Calculated properties

Experiment gives CsAgTeS3 (β-KAgTeS3 type) a band gap of 2.4 eV. CsAgTeS$_3$ (P2$_1$/c, #14) was studied in HSE, where its calculated E$_{gap}$ equals 2.79 eV.
Within r²SCAN+rVV10, TlAg$_2$SbCl$_6$ (R-3, #148) is found to have a calculated E$_{gap}$ of 2.70 eV.
Within HSE, AgBiCu$_2$F$_8$ (I422, #97) is found to have a calculated E$_{gap}$ of 3.92 eV.
K$_2$Pb(SeO$_3$)$_2$ (R-3m, #166) was studied in HSE, where its calculated E$_{gap}$ equals 4.40 eV.
Measurements on Fe2O3 (R-3c) find a band gap of 2.0 eV (hematite (corundum type), literature experiment). hematite (iron sesquioxide) was studied in HSE, where its calculated E$_{gap}$ equals 3.42 eV.
Tl$_2$Ag$_2$PaSe$_4$ (C2/m, #12) was studied in HSE, where its calculated E$_{gap}$ equals 1.59 eV.
Within r²SCAN+rVV10, Tl$_3$BiS$_3$ (P2$_1$/m, #11) is found to have a calculated E$_{gap}$ of 0.93 eV.
Within HSE, NiVBr$_6$ (P-31m, #162) is found to have a calculated E$_{gap}$ of 1.43 eV.